- monoclinic Al5GaSb6 (space group Pm): DFT-PBEsol volume 29.2 Å³ per atom
- FeNiB2 (space group Pmn21), -2.4% biaxial strain in the (001) plane: DFT-PBE lattice constant a 2.999 Å, lattice constant b 5.076 Å, lattice constant c 4.052 Å, density 7.332 g/cm³, mean distance to the nearest neighbour 1.952 Å, shortest distance from Fe to its first shell of neighbours 2.037 Å
- rhombohedral Pb7S4Se3 (space group R3m): SCAN (remark: doubtful: it includes the strain energy of another functional's geometry) energy of formation -0.61 eV per atom
- trigonal CGe4Si3Sn2 (space group P3m1): DFT-PBE computed band gap 0.00 eV
- tetragonal CuRuTi2 (space group P4/mmm): DFT-PBEsol bulk modulus 181 GPa
- BN, 2D sheet: non-SCC DFTB+LJ (tight binding) (remark: without LO-TO splitting) top optical phonon 1431 cm⁻¹
- LiSbTi2S6 (space group R3), +1.5% uniaxial strain along [0001]: GW (G₀W₀@PBE) computed smallest direct gap 1.454 eV
- HfTiO4 (space group P-4m2): GW (G₀W₀@PBE) computed band gap 3.88 eV [observed: HfTiO4 (orthorhombic, Pbcn): optical gap 3.42 eV (film, annealed, indirect allowed transition, XPS Hf:Ti 0.38:0.62, optical absorption)]
- hexagonal AlNb (space group P-6m2): DFT-PBE density 5.739 g/cm³, mean distance to the nearest neighbour 2.873 Å, lattice constant a 2.940 Å, lattice constant c 4.635 Å, mean distance from the Nb site to its 12 nearest neighbours 2.906 Å
- hexagonal ordered Ba0.5Sr0.5ZrS3 (space group P-6m2), under an applied pressure of 0.5 GPa: PET-MAD-S 1.6 (machine-learned potential) volume 24.9 Å³ per atom
- TiNbN2 (space group P4/mmm), -0.5% uniaxial strain along [001]: rev-vdW-DF2 volume 10.2 Å³ per atom
- cubic GeHfNi (space group F-43m): GW (G₀W₀@PBE) computed band gap 1.18 eV
- Pt3PdGeSi3 (space group Pm), at 16 GPa: DFT-PBEsol lattice constant a 5.471 Å, lattice constant b 3.509 Å, lattice constant c 5.867 Å, density 12.51 g/cm³, mean distance to the nearest neighbour 2.402 Å, mean distance from the Pd site to its 6 nearest neighbours 2.468 Å
- monoclinic S8SnTiZr2 (space group C2/m), C2/m site ordering, fraction of unlike pairs = 33%: r²SCAN+rVV10 (remark: doubtful: it includes the strain energy of another functional's geometry) energy of formation -1.42 eV per atom
- orthorhombic AuPdSn8 (space group C222), [010] axis strained uniaxially by -3%: DFT (LDA) density of states within about 0.2 eV of the Fermi level 0.362 states/eV per atom, energy relative to the unstrained cell 4.968 meV/atom, uniaxial stress, positive in tension -2.310 GPa
- orthorhombic Co2Si2TiV (space group Pmc21), [001] axis strained uniaxially by +1.2%: DFT-PBE lattice constant a 3.613 Å, lattice constant b 6.858 Å, lattice constant c 6.095 Å, density 6.000 g/cm³, mean distance to the nearest neighbour 2.359 Å, shortest distance from Co to its first shell of neighbours 2.240 Å
- ε-FeSi-type NiSi: r²SCAN+rVV10 volume 11.1 Å³ per atom [observed: NiSi (Pnma): volume 12.15 Å³/atom (diffraction)]
- HfSn3S3Se5 (space group Pm), -1.5% biaxial strain in the (001) plane: PBE+D3(BJ) longest distance from Se to its first shell of neighbours 2.741 Å, strain normal to the (001) plane 1.202 %
- GeSi3O8 (space group P3), +2.4% biaxial strain in the (0001) plane: DFT-PBEsol volume 17.0 Å³ per atom
- cubic AgAuZn2 (space group Fm-3m): DFT-PBEsol volume 15.2 Å³ per atom [observed: volume 15.60 Å³/atom (diffraction)]
- orthorhombic AlO3Y (space group Imma): DFT-PBEsol computed smallest direct gap 4.341 eV
- ScTaNb2Mn2 (space group Imm2): DFT-PBEsol energy of formation -0.03 eV per atom
- monoclinic Ag2Co2MgMn (space group P21/m), [001] axis strained uniaxially by -2.25%: DFT-PBE density of states within about 0.4 eV of the Fermi level 0.915 states/eV per atom, spin polarisation near the Fermi level -25.15 %, largest spin moment on one atom 2.908 μB
- SnSiGeAs4 (space group P2), -1.5% biaxial strain in the (001) plane, other dimensions held: DFT-PBE energy relative to the unstrained cell 3.889 meV/atom, mean in-plane stress, positive in tension -1.723 GPa
- rhombohedral CoMnNb2Sb2 (space group R3m): DFT-PBE lowest optical phonon at the zone centre (negative if imaginary) 129.3 cm⁻¹
- hexagonal AgAu2Ga (space group P-6m2): DFT-PBE density 13.37 g/cm³, mean distance to the nearest neighbour 2.782 Å, lattice constant a 3.036 Å, lattice constant c 8.891 Å, mean distance from the Ga site to its 12 nearest neighbours 2.884 Å
- trigonal Ge2Pt3SiTi3 (space group P3m1), (0001) in-plane biaxial strain of -1%: DFT-PBE volume 17.4 Å³ per atom
- cubic Sn (space group Pm-3m): DFT (LDA) volume 27.0 Å³ per atom [observed: Sn (I41/amd): volume 27.06 Å³/atom (298 K, diffraction)]
- tetragonal N2WZr (space group P4/mmm), under an applied pressure of 4.5 GPa: DFT-PBE computed band gap 0.00 eV
- spinel Hf3N4: DFT-PBEsol density 10.76 g/cm³, mean distance to the nearest neighbour 2.103 Å, lattice constant a 9.004 Å, mean distance from the Hf site to its first shell of neighbours 2.155 Å [observed: Hf3N4 (cubic (c-Hf3N4), I-43d): density 13.06 g/cm³]
- rutile-type F2Ni: DFT-PBEsol volume 10.9 Å³ per atom [observed: volume 11.12 Å³/atom (diffraction)]
- half-Heusler NiMnSb (space group F-43m), +1.2% uniaxial strain along [001]: DFT-PBE net moment 1.33 μB per atom [observed: unstrained NiMnSb (half-Heusler, MgAgAs-type C1b, F-43m): saturation moment per atom 1.317 μB (single crystal, 2 K, SQUID-VSM magnetometry)]